DFT results

HISS gives a selenium-on-oxygen substitution (Se_O) (site 1 of 3) in potassium pyrovanadate (C2/m) (doped with 3.57% selenium) a calculated widest gap near the Fermi level of 4.655 eV and a calculated gap between filled and empty levels of 4.655 eV. HSE gives Li6CuB4O10 (P1) (remark: doubtful) a calculated widest gap near the Fermi level of 4.234 eV. HSE predicts that neutral oxygen in an interstitial position (Oᵢ) in RbPbSbCl₆ (P312) (27 atoms/cell) has a calculated widest gap near the Fermi level of 3.830 eV and a calculated gap between filled and empty levels of 3.830 eV. As measured, undoped MgGeO3 (Pbca) has an optical gap of 5.68 eV (polycrystal, 295 K, diffuse reflectance). HSE gives a tin-on-magnesium substitution (Sn_Mg) in ilmenite-type magnesium metagermanate (1 out of 8) a calculated widest gap near the Fermi level of 3.071 eV and a calculated gap between filled and empty levels of 2.750 eV. Experimentally, undoped Ca3GeO (Imma) has a band gap of 0.8 eV (powder, diffuse reflectance). r²SCAN gives As substituting for Ge in cubic antiperovskite Ca3GeO (Pm-3m) (1 in 8) a calculated widest gap near the Fermi level of 0.311 eV and a calculated gap between filled and empty levels of 0.000 eV. MVS gives InGaSSe (P2/m) a calculated widest gap near the Fermi level of 2.040 eV and a calculated gap between filled and empty levels of 2.040 eV. WC gives MgCd₄S₂Se₃ (Cm) a calculated widest gap near the Fermi level of 0.688 eV and a calculated gap between filled and empty levels of 0.688 eV. HSE predicts that a silicon-on-gallium substitution (Si_Ga) in GaB₄As₅ (Cm) (1 out of 5) has a calculated widest gap near the Fermi level of 1.051 eV and a calculated gap between filled and empty levels of 0.000 eV. In the lab, undoped Cu2ZnSnSe4 (tetragonal (kesterite or stannite), I-4) shows a band gap of 0.95 eV (300 K, spectroscopic ellipsometry). HSE predicts that Li substituting for Sn in kesterite Cu2ZnSnSe4 (I-4) (1 in 5) has a calculated widest gap near the Fermi level of 0.871 eV and a calculated gap between filled and empty levels of 0.000 eV. LDA gives a magnesium-on-silicon substitution (Mg_Si) in Si₂CN₄ (Pc) (1 out of 8) a calculated widest gap near the Fermi level of 4.192 eV and a calculated gap between filled and empty levels of 0.000 eV. HSE predicts that a neutral missing antimony atom (v_Sb) (site 3 of 5) in In₇PAsSb₅ (P1) (28 atoms/cell) has a calculated widest gap near the Fermi level of 0.237 eV and a calculated gap between filled and empty levels of 0.000 eV. HSE predicts that RbKMg2H6 (P4/mmm) has a calculated widest gap near the Fermi level of 3.390 eV and a calculated gap between filled and empty levels of 3.390 eV. optB88-vdW gives a niobium-on-tungsten substitution (Nb_W) in BaW₂O₆ (C2/m) (1 out of 8) a calculated widest gap near the Fermi level of 1.447 eV and a calculated gap between filled and empty levels of 0.000 eV. r²SCAN predicts that a neutral missing calcium atom (v_Ca) in BaCa₂P₂ (P3̄m1) (45 atoms/cell) has a calculated widest gap near the Fermi level of 1.487 eV and a calculated gap between filled and empty levels of 0.139 eV. HSE gives a silicon-on-aluminum substitution (Si_Al) in In₃GaAl₂Sb₆ (P2) (1 out of 4) a calculated widest gap near the Fermi level of 0.310 eV and a calculated gap between filled and empty levels of 0.000 eV. HSE predicts that GaAlS2Se (Cm) has a calculated widest gap near the Fermi level of 2.939 eV and a calculated gap between filled and empty levels of 2.939 eV. vdW-DF2 predicts that CdSnO₂ (Pm) has a calculated widest gap near the Fermi level of 0.791 eV and a calculated gap between filled and empty levels of 0.791 eV. HSE predicts that a neutral missing aluminum atom (v_Al) (site 1 of 3) in InAl₃As₄ (I2₁2₁2₁) (32 atoms/cell) has a calculated widest gap near the Fermi level of 1.454 eV and a calculated gap between filled and empty levels of 0.000 eV. HSE predicts that a selenium-on-sulfur substitution (Se_S) in MgHgZn₂S₄ (I4̄2m) (1 out of 16) has a calculated widest gap near the Fermi level of 2.560 eV and a calculated gap between filled and empty levels of 2.560 eV. TPSSh predicts that P substituting for N (next to 2 Al and 2 Sc) in Sc5Al3N8 (P-4) (1 in 16) has a calculated widest gap near the Fermi level of 2.693 eV and a calculated gap between filled and empty levels of 2.693 eV. HSE predicts that a sulfur-on-arsenic substitution (S_As) (site 4 of 5) in Ga₇AlP₃As₅ (Cm) (1 out of 10) has a calculated widest gap near the Fermi level of 1.769 eV and a calculated gap between filled and empty levels of 0.000 eV. HSE gives a tin-on-antimony substitution (Sn_Sb) (site 3 of 6) in InGa₂Sb₃ (P3m1) (1 out of 18) a calculated widest gap near the Fermi level of 0.210 eV and a calculated gap between filled and empty levels of 0.000 eV. LAK gives Sn substituting for Ga in GaBPAs (R3m) (under -1.2% of biaxial strain in the (0001) plane (on the ordered crystal's own axes), 1 in 7) a calculated widest gap near the Fermi level of 0.907 eV and a calculated gap between filled and empty levels of 0.000 eV. HISS predicts that Se substituting for I in BeZnI4 (C2) (1 in 24) has a calculated widest gap near the Fermi level of 2.271 eV, a calculated gap between filled and empty levels of 2.215 eV, a net spin moment of the cell of 1 μB and a largest spin moment on one atom of 0.459 μB.